Simulation summary

[mBEEF] NiPtCo₄Fe₄ (Amm2) (remark: doubtful: it includes the strain energy of another functional's geometry): enthalpy of formation = -0.12 eV per atom
[OFR2] MoRh (P4/mmm), -1.6% biaxial strain in the (001) plane: mean atomic volume = 14.1 A^3/atom
[r2SCAN] CoTiSi (Pnma): d_max from Si to its first coordination shell = 2.622 Å
[MS1] metacinnabar (HgS), +1.5% biaxial strain in the (001) plane: mean atomic volume = 26.4 A^3/atom [observed: unstrained HgS (F-43m): volume = 25.05 Å³/atom (diffraction)]